Within DFT (PBEsol), tetragonal Zr2AuZn in I4/mmm (remark: without LO-TO splitting) is found to have a maximum zone-center phonon frequency (no LO-TO splitting) of 220 1/cm.

Within DFT (PBEsol), orthorhombic HfGeO4 in Cmmm (at a pressure of 10 GPa) is found to have an average volume per atom of 10.6 Å^3/atom. As measured, HfGeO4 (I41/a) at ambient pressure has a volume of 10.34 Å³/atom (diffraction).

Within AM05, CsBaBr3 in Pnma is found to have a conduction-band effective mass of 0.36 m_0.

Within DFT (PBEsol), NbZn2 in Immm (on the lattice of NbPd2) is found to have a lowest ω_opt(Γ) (< 0 if imaginary) of 106.5 1/cm.

rhombohedral MgZn4S3Se2 in R3m (+2.4% [1-100] uniaxial strain) was studied in GW (G0W0 from r2SCAN), where its computed bandgap energy equals 2.90 eV.

monoclinic CuHg2GaTe3S in Cm was studied in N12, where its lowest ω_opt(Γ) (< 0 if imaginary) equals 32.10 1/cm.

orthorhombic Rb4I3BrF4 in Amm2 (uniaxially strained by +1.5% along [001], zero transverse strain) was studied in r2SCAN meta-GGA, where its lowest ω_opt(Γ) (< 0 if imaginary) equals 24.23 1/cm, its ⟨ε∞⟩ equals 2.788 and its directionally averaged long-wavelength refractive index equals 1.670.

orthorhombic HfNbNiSi3 in Amm2 was studied in HSE06 hybrid DFT, where its lowest ω_opt(Γ) (< 0 if imaginary) equals 122.6 1/cm.

SrPtBi2 in Cmmm was studied in optB88-vdW, where its computed bandgap energy equals 0.00 eV.

hexagonal Sr2NiCuAs2 in P-6m2 was studied in DFT (PBEsol), where its second-order elastic constant C33 equals 98.43 GPa, its second-order elastic constant C44 equals 37.06 GPa, its direction-averaged Drude plasma frequency equals 3.305 eV, its free-carrier plasma energy in the ab plane equals 4.028 eV, its directionally averaged resistivity–mean free path product equals 24.89 10⁻¹⁶ Ω m² and its ab-plane ρ × λ equals 17.34 10⁻¹⁶ Ω m².

Within DFT (PBEsol), trigonal Na2PbSe2 in P-3m1 is found to have an average volume per atom of 26.8 Å^3/atom.

Within N12, trigonal MgCd3Hg2S6 in P3m1 is found to have an average volume per atom of 24.6 Å^3/atom.

Within HSE06 hybrid DFT, Ba2Sc2AsP in Imma is found to have an average volume per atom of 32.9 Å^3/atom.

Within MS-PBEl, cubic Nb3Te in Pm-3n is found to have an average DOS within approximately ±0.2 eV of the Fermi level of 0.536 states/eV per atom.

rhombohedral SrZnO2 in R-3m was studied in vdW-DF2, where its conduction-band effective mass equals 0.26 m_0.

tetragonal NbW3 in P42/mmc was studied in DFT (PBEsol), where its room-temperature resistivity equals 27.9 μΩ-cm.